Calculated properties

compound	space group	observed	functional	cell volume per atom [Å³/atom]
H4Li3NaPd	I4mm	-	r²SCAN	10.4
Zr2CuSb3	P-4m2	volume = 22.51 Å³/atom (diffraction)	r2SCAN+rVV10	21.9
Li6RbTe	P4/mmm	-	PBEsol	29.1
AgLi2Pb	Fm-3m	AgLi2Pb (F-43m): volume = 18.61 Å³/atom (diffraction)	r²SCAN	18.0